Computed values

Calculations on TiCoP [Pnma] with DFT-r2SCAN yield a volume of 12.0 Å³/atom.
Calculations on NiRhP [P-62m] with DFT-r2SCAN yield a volume of 11.8 Å³/atom.
With r2SCAN+rVV10, we obtain for CsCu3TiS4 [C222] a volume of 20.4 Å³/atom.
Calculations on rhombohedral SrMgHf2O6 [R3] with PBE0 yield a volume of 12.8 Å³/atom.
Calculations on cubic HgAl2Se4 [Fd-3m] with r2SCAN+rVV10 yield a volume of 22.8 Å³/atom. Experiment gives HgAl2Se4 (I-4) a volume of 24.99 Å³/atom (diffraction).
Calculations on VNi2Ru [P4/mmm] with DFT-r2SCAN yield a volume of 11.8 Å³/atom.
Calculations on CaLu2HfO6 [Pmn21] (no spin) with DFT-r2SCAN yield a volume of 11.8 Å³/atom.
With DFT-r2SCAN, we obtain for Si3B3N7 [R3] a volume of 8.2 Å³/atom.
Calculations on hexagonal Cs4CdSb2 [P63/mmc] with DFT-PBE yield a volume of 58.6 Å³/atom.
With DFT-r2SCAN, we obtain for rhombohedral Fe4ZrN5 [R3m] a volume of 11.5 Å³/atom.
Calculations on monoclinic K4Ag3O4 [C2/m] with DFT-r2SCAN yield a volume of 20.4 Å³/atom.
With DFT-r2SCAN, we obtain for trigonal Co2BeSi2 [P-3m1] a volume of 10.9 Å³/atom.
With DFT-PBE, we obtain for rhombohedral sodium cyanate [R3m] a volume of 14.9 Å³/atom. Experiment gives it a volume of 13.93 Å³/atom (diffraction).
Calculations on hexagonal NaCaBi [P-62m] with r2SCAN+rVV10 yield a volume of 30.0 Å³/atom.
With r2SCAN+rVV10, we obtain for Cs2Tl4Se3 [P-1] a volume of 35.2 Å³/atom.
Calculations on tetragonal Gd2Pt2Pb [P4/mbm] with DFT-r2SCAN yield a volume of 22.9 Å³/atom.
With rev-vdW-DF2, we obtain for monoclinic LiDFP [C2/m] a volume of 14.8 Å³/atom.
Calculations on monoclinic MnCr4VS8 [P2/m] with DFT-r2SCAN yield a volume of 17.1 Å³/atom.
With r2SCAN+rVV10, we obtain for monoclinic YICl [P21/m] a volume of 32.6 Å³/atom.
With DFT-PBE, we obtain for TiPt2 [Cmmm] a volume of 15.5 Å³/atom.
With r2SCAN+U, we obtain for orthorhombic MgCoMnO4 [Imma] a volume of 10.4 Å³/atom.
Calculations on tetragonal Gd4Si2Bi [I-42d] with DFT-r2SCAN yield a volume of 26.7 Å³/atom.
Calculations on rhombohedral lanthanum borate [R3m] with DFT-r2SCAN yield a volume of 12.2 Å³/atom. Measurements on LaBO3 (Pnma) find a volume of 12.52 Å³/atom (diffraction).
With DFT-r2SCAN, we obtain for tetragonal Fe2GaAl3 [P4mm] (NSP calculation) a volume of 12.5 Å³/atom.
Calculations on tetragonal Li2FeF4 [P41] with r2SCAN+U yield a volume of 10.6 Å³/atom.
With r2SCAN+D4, we obtain for triclinic Ge2HS4Cl [P1] a volume of 22.9 Å³/atom.
With DFT-r2SCAN, we obtain for tetragonal sodium zinc antimonide [P4/nmm] a volume of 24.2 Å³/atom. Experimentally, it has a volume of 24.61 Å³/atom (diffraction).
With DFT-r2SCAN, we obtain for BC6 [R-3m] a volume of 5.9 Å³/atom.
With r2SCAN+rVV10, we obtain for tetragonal LiAg2PS4 [I-42m] a volume of 19.1 Å³/atom.
Calculations on trigonal LiInP2Se6 [P-31c] with r2SCAN+rVV10 yield a volume of 24.0 Å³/atom.
With r2SCAN+rVV10, we obtain for K4PtTeSe4 [Pmmm] a volume of 28.4 Å³/atom.
Calculations on monoclinic CrV2I6 [C2/m] with r2SCAN+rVV10 yield a volume of 32.2 Å³/atom.